Simulation summary

HSE06 predicts that Cd1 Hg2 Mg1 S4 (Pm) (remark: without LO-TO splitting) has a top optical phonon of 330 cm-1.
MACE-MPA-0 (machine-learned potential) predicts that Hg3 Mg1 Se3 Te1 (P3m1) (remark: without LO-TO splitting) has a top optical phonon of 250 cm-1.
r²SCAN gives Au2 K1 P1 Se4 (I222) (at p = 1.5 GPa) (remark: without LO-TO splitting) a top optical phonon of 421 cm-1.
PBEsol predicts that Pd1 Si2 Ti2 (Immm) (remark: without LO-TO splitting) has a top optical phonon of 508 cm-1.
As measured, Ba2MgWO6 (Fm-3m) has a highest zone-centre phonon of 812 cm⁻¹ (powder, Raman). PET-OMAD-S (machine-learned potential) gives double perovskite Ba2MgWO6 (Fm-3m) (remark: without LO-TO splitting) a top optical phonon of 800 cm-1.
As measured, Ni2 O6 Sb1 Sc1 (R3) has a highest zone-centre phonon of 723 cm⁻¹ (polycrystal, unpolarised Raman). SevenNet-l3i5 (machine-learned potential) predicts that Ni2 O6 Sb1 Sc1 (R3) (remark: not the ground state; without LO-TO splitting) has a top optical phonon of 666 cm-1.
PBE0 predicts that Au2 F8 Li1 Na1 (C2/m) ((001) in-plane biaxial strain of +2.4%) (remark: without LO-TO splitting) has a top optical phonon of 613 cm-1.
EAM (force field) predicts that Mo3 Ni2 (C2/m) (remark: without LO-TO splitting) has a top optical phonon of 268 cm-1.
HSE06 gives La1 Nb2 Ru3 (P4/mmm) (remark: without LO-TO splitting) a top optical phonon of 292 cm-1.
PBEsol predicts that Hf1 O6 Sr2 Zr1 (Pm) (remark: without LO-TO splitting) has a top optical phonon of 761 cm-1.
BLYP+D3(BJ) predicts that Bi2 Ca1 O6 (P-31m) ((0001) in-plane biaxial strain of +0.5%) (remark: doubtful: it relaxed to a cell whose proportions differ from the given one's by over 8%; without LO-TO splitting) has a top optical phonon of 525 cm-1.
PET-OMAD-S (machine-learned potential) predicts that Ga4 S4 Se1 Te1 (Imm2) (remark: without LO-TO splitting) has a top optical phonon of 376 cm-1.
MACE-MPA-0 (machine-learned potential) predicts that Ir1 Ti1 (Cmmm) (remark: without LO-TO splitting) has a top optical phonon of 281 cm-1.
As measured, unstrained TaP (I41md) has a highest zone-centre phonon of 411 cm⁻¹ (single crystal, Raman at room temperature). r²SCAN gives TaP (I41md) (-0.8% biaxial strain in the (001) plane) (remark: without LO-TO splitting) a top optical phonon of 413 cm-1.
rVV10 predicts that Ge2BiSbSe5 (R3m) (remark: without LO-TO splitting) has a top optical phonon of 201 cm-1.
r2SCAN+D3(BJ) predicts that As2 H2 O6 Zr1 (P-3m1) (with the lattice vectors of H2P2ZrO6) (remark: without LO-TO splitting) has a top optical phonon of 2328 cm-1.
PET-OMAD-S (machine-learned potential) predicts that Ga3BN2P2 (P-4m2) (remark: without LO-TO splitting) has a top optical phonon of 703 cm-1.
PET-OMat-S (machine-learned potential) predicts that Au2 Cu1 Ni1 Ti2 Zn2 (P-4m2) (remark: without LO-TO splitting) has a top optical phonon of 243 cm-1.
PET-OMat-S (machine-learned potential) predicts that Al1 Ga1 Ni1 (Amm2) (remark: without LO-TO splitting) has a top optical phonon of 380 cm-1.
PBEsol gives C3 Nb1 Ta2 (Immm) (remark: without LO-TO splitting) a top optical phonon of 644 cm-1.
r²SCAN gives Be1 Se2 Te3 Zn4 (Cm) (at p = 2 GPa) (remark: without LO-TO splitting) a top optical phonon of 491 cm-1.
In experiments on SnS2 (P-3m1), the highest zone-centre phonon is 339 cm⁻¹ (single crystal, room-temperature far-infrared reflectivity). HSE06+D3 gives 1T-stannic sulfide (remark: without LO-TO splitting) a top optical phonon of 354 cm-1.
Experimentally, SiO2 (rutile (stishovite), P42/mnm) has a highest zone-centre phonon of 967 cm⁻¹ (Raman scattering). r²SCAN predicts that silicon(IV) oxide (Pnma) (remark: without LO-TO splitting) has a top optical phonon of 1021 cm-1.
MEAM (force field) predicts that Co1 Mn1 Ni4 (Pmm2) (at p = 20 GPa) (remark: without LO-TO splitting) has a top optical phonon of 367 cm-1.
PBEsol predicts that MoAg2 (R-3m) (remark: without LO-TO splitting) has a top optical phonon of 184 cm-1.
HSE06 gives In1 Lu2 O1 Sc1 (P4/mmm) (remark: without LO-TO splitting) a top optical phonon of 418 cm-1.
rVV10 predicts that Ba1 Br2 Cl2 In2 (C2/m) (remark: without LO-TO splitting) has a top optical phonon of 172 cm-1.
r²SCAN predicts that Cd1 Hg1 Mg5 S7 (R3m) (remark: without LO-TO splitting) has a top optical phonon of 414 cm-1.
r²SCAN gives Mg1 O1 Sc3 (Pm-3m) (+3% shear, axes [110] and [001]) (remark: without LO-TO splitting) a top optical phonon of 412 cm-1.
PBEsol gives Mn2CuSi (P4/mmm) (remark: without LO-TO splitting) a top optical phonon of 338 cm-1.
r²SCAN gives diantimony pentoxide (Fdd2) ((001) in-plane biaxial strain of -1%) (remark: without LO-TO splitting) a top optical phonon of 902 cm-1.
In the lab, unstrained VS2 (P-3m1) shows a highest zone-centre phonon of 390 cm⁻¹ (powder, 5 K, far-infrared absorption in a CsI pellet). rVV10 gives vanadium(IV) sulfide (R3m) (-3.6% [1-100] uniaxial strain) (remark: without LO-TO splitting) a top optical phonon of 404 cm-1.